Simulation summary

ordered W0.5Mo0.5O3 (P21/m)
functional: PBEsol
atomic volume: 14 Å^3/atom

ordered Zr0.5Ti0.5H (Pmmm), under uniaxial strain of +2% in the [010] direction
functional: RPBE
atomic volume: 12 Å^3/atom

ordered PtCoGe0.5Si1.5 (Pm), under biaxial strain of -2.4% in the (001) plane
functional: PBEsol
atomic volume: 13 Å^3/atom

ordered AlIn0.5Ga0.5O3 (P-3m1)
functional: LDA
atomic volume: 10 Å^3/atom

GaP (gallium(III) phosphide) (R-3m)
functional: r²SCAN
atomic volume: 20 Å^3/atom
experiment: GaP (F-43m): volume 20.24 Å³/atom (diffraction)

CdBe3SSe3 (R3m)
functional: LDA
atomic volume: 18 Å^3/atom

Sc2Ge2Te5 (P-3m1), under uniaxial strain of +3% in the [1-100] direction
functional: rev-vdW-DF2
atomic volume: 29 Å^3/atom

Co3Ni2Si10 (C2/m)
functional: PET-OMat-S (machine-learned potential)
atomic volume: 13 Å^3/atom

YSc2InN4 (I4/mmm)
functional: PBE
atomic volume: 13 Å^3/atom

YTaO4 (yttrium tantalate) (C2/c)
functional: PET-OMAD-S (machine-learned potential)
atomic volume: 22 Å^3/atom
experiment: YTaO4 (P2/c): volume 12.22 Å³/atom (diffraction)

Ba2TiSnO6 (P4/mmm), under uniaxial strain of +3% in the [110] direction
functional: r²SCAN
atomic volume: 14 Å^3/atom

Pb3ZrTi2O9 (Cmmm), P = 6 GPa
functional: MACE-MPA-0 (machine-learned potential)
atomic volume: 13 Å^3/atom

TaW2Mo2C5 (P3m1), P3m1 order with 7% unlike pairs
functional: PET-OMat-S (machine-learned potential)
atomic volume: 11 Å^3/atom

LiAlPtSn (F-43m)
functional: MACE-MPA-0 (machine-learned potential)
atomic volume: 17 Å^3/atom

ordered Sn1.5Ge1.5N4 (Pm)
functional: PET-OMat-S (machine-learned potential)
remark: doubtful: the cell isn't fully relaxed
atomic volume: 15 Å^3/atom

Al6P5As (P-4m2)
functional: PBEsol
atomic volume: 21 Å^3/atom

SnGe2O6 (C2)
functional: rigid-ion Morse (force field)
atomic volume: 18 Å^3/atom

ordered Sn1.5Ge0.5SiN4 (Pm), under uniaxial strain of -1% in the [001] direction
functional: SevenNet-0 (machine-learned potential)
atomic volume: 14 Å^3/atom

ordered Hf0.25Zr0.5Ti0.25O2 (Amm2)
functional: MACE-MPA-0 (machine-learned potential)
atomic volume: 11 Å^3/atom

Nb7Co6 (R-3m)
functional: PBE
atomic volume: 14 Å^3/atom

Hf2TiN3 (C2/c)
functional: PBE
atomic volume: 11 Å^3/atom

zinc-blende aluminium phosphide, under biaxial strain of -2% in the (110) plane
functional: PET-OMat-S (machine-learned potential)
atomic volume: 20 Å^3/atom

18H-silicon carbide
functional: PET-OMat-S+D3(BJ) (machine-learned potential)
atomic volume: 10 Å^3/atom
experiment: SiC (R3m): volume 10.33 Å³/atom (diffraction)

ordered Cd0.5Hg0.5Se0.5Te0.5 (P3m1)
functional: PBEsol
atomic volume: 32 Å^3/atom